PET-MAD-S 1.6 (machine-learned potential) run on LaY5N6 (C2/m) finished: VRH shear modulus G = 107.5 GPa, aggregate Young's modulus Y (VRH) = 258.0 GPa, VRH Poisson's ratio = 0.200, longitudinal acoustic velocity (polycrystalline average) = 6.896 km s⁻¹, transverse elastic wave velocity in the polycrystal = 4.224 km s⁻¹, θ_D from the mean sound velocity = 558.8 K
DFT (r2SCAN) run on AlB3P2As2 (P3m1), (11-20) surface, 8.4 Å film finished: average nearest-neighbor distance = 2.020 Å, height difference between the highest and lowest nuclei in the film = 8.188 Å, minimum interatomic distance = 1.848 Å
SevenNet-0 (machine-learned potential) run on HfMn2 (P63/mmc) finished: V/N = 14 Å3/atom; vs lab value: volume 14.79 Å³/atom (diffraction)
MS-PBEl run on YPt2Al (R-3m), (11-20) surface, 8.7 Å film finished: work function = 4.2 eV
DFT-PBEsol run on Sr3Au3Al2 (P21/m) finished: D(E) averaged from about 0.4 eV below to about 0.4 eV above E_F = 0.591 states/eV per atom
hybrid DFT (HSE06) run on W5Mo3 (R32), (10-10) surface, 10.2 Å film finished: calculated E_gap = 0.0 eV
DFT-PBEsol run on Al6As5Sb (C222), neutral arsenic-on-aluminum antisite (next to 3 As and 1 Sb), 24-atom supercell, referenced to the pure elements finished: ΔE_f = 1.9 eV
vdW-DF run on Hf2TiVMo8 (P-4m2) finished: calculated E_gap = 0.0 eV
HSE06+D3 run on BiSb3S3Te3 (Pm) finished: mean interlayer d-spacing = 10.10 Å
r2SCAN+D3(BJ) run on VMoO5 (P4/n), F substituting for O (1-fold site), 10% F (remark: doubtful) finished: calculated largest eigenvalue gap in the neighborhood of the Fermi level = 1.667 eV; vs lab value: undoped VMoO5 (P4/n): optical gap 0.9 eV (direct allowed extrapolation, lower of two edges, photoacoustic spectroscopy)
DFT-PBEsol run on Mo2IrPt5 (Amm2) finished: calculated E_gap = 0.0 eV
DFT (LDA) run on In2GaP3 (Cm), neutral indium vacancy (site 3 of 4), calculated in a cell of 36 atoms finished: calculated largest eigenvalue gap in the neighborhood of the Fermi level = 0.497 eV, calculated HOMO-LUMO gap = 0.000 eV